Computed values

## 1.2% tensile-strained F/Ge1Si1/H slab at a sheet electron concentration of 15×10¹² cm⁻²
DFT (r2SCAN) results
bandgap Stark shift: 31 meV

## Al2Na3O12P3 (space group C2/c, monoclinic), gap: G0W0, wavelength: 193, thickness: 500
an independent-particle absorption spectrum (r2SCAN, shifted to G0W0's gap) results
calculated absorption onset offset E_onset − E_g: 1.38 eV
refractive index n (λ = 193 nm): 1.59
birefringence at a wavelength of 193 nm: 0.006

## rubidium hydride RbH (space group Pm-3m, cubic)
hybrid DFT (HSE06) results
calculated band-gap energy: 3.38 eV
measured: RbH (Fm-3m): band gap 4.91 eV (powder, optical transmission)

## double perovskite Ca2O6TeZn
DFT (r2SCAN) results
E_form: -2.24 eV per atom

## KZnScTe3 (space group Cmcm)
DFT (r2SCAN) results
atomic volume: 31.4 Å³/atom

## intermetallic ReIr (space group Pmma, orthorhombic), (011) surface plane
DFT (PBE) results
work function Φ: 5.00 eV

## O4Se2Th3 (space group I4/mmm, tetragonal)
r2SCAN+rVV10 results
E_form: -3.59 eV per atom

## F6PbSi (space group R-3, rhombohedral)
DFT (r2SCAN) results
net magnetization: 0.00 μB per atom

## potassium ytterbium silicide KYb3Si5 (space group Cmcm, orthorhombic)
r2SCAN+rVV10 results
remark: the magnetic order is undecided
largest site-resolved magnetic moment: 0.25 μ_B
saturation magnetisation μ_0M_s: 0.00 T
absolute DOS spin polarization at E_F: 0.0 %
energetic preference for ferromagnetism over the lowest-lying alternative ordering: -3 meV per magnetic atom

## NaSrPd4 (space group Cmmm)
DFT (LDA) results
D_calc: 7.75 g/cm^3
DOS at the Fermi level: 0.49 per eV per atom

## Ir2RhSeTe5 (space group Cm, monoclinic)
DFT (r2SCAN) results
atomic volume: 23.4 Å³/atom

## Sr2MnFeO6 (space group Fm-3m)
DFT (r2SCAN) results
atomic volume: 11.2 Å³/atom

## intermetallic Sc2Zr3IrPt2 (space group Ama2, orthorhombic)
DFT (r2SCAN) results
E_form: -0.94 eV per atom

## rubidium strontium germanide RbSr4Ge5 (space group Cmcm, orthorhombic)
DFT (PBE) results
E_form: -0.52 eV per atom

## Si: the Si(001) surface with 1 As, 1 Si and 2 H added, structure ce8c2a
DFT (r2SCAN) results
total energy change from the initial state: -0.76 eV

## Ac3Pd2As2 (space group R-3m)
DFT (r2SCAN) results
net magnetization: 0.00 μB per atom

## ordered Na0.2Li0.8H (space group I4/m, tetragonal)
DFT (r2SCAN) results
net magnetization: 0.00 μB per atom

## intermetallic Hf4IrTl (space group P4/mmm, tetragonal)
DFT (r2SCAN) results
E_form: -0.38 eV per atom

## thallium palladium chloride Tl2PdCl4 (space group P4/mmm, tetragonal)
r2SCAN+rVV10 results
calculated band-gap energy: 0.92 eV

## intermetallic LiRhBi (space group Pnma, orthorhombic), (100) surface plane
r2SCAN+rVV10 results
work function Φ: 3.33 eV

## intermetallic K2Pd3Ga (space group P6_3/mmc, hexagonal)
DFT (r2SCAN) results
E_form: -0.23 eV per atom

## Cu Σ5(210) with Y
DFT (PBE) results
work of separation: 2.49 J m-2
grain boundary segregation energy: -1.82 eV per solute
segregation energy of the least favorably bound solute: -1.82 eV
grain boundary expansion: 1.09 Å

## intermetallic Au2Be (space group I4/mcm, tetragonal), (110) surface plane
DFT (PBE) results
E_surf: 1.02 J m-2

## Ac2O3 (space group P-3m1), (01-11) surface
DFT (r2SCAN) results
VBM depth below vacuum: 4.63 eV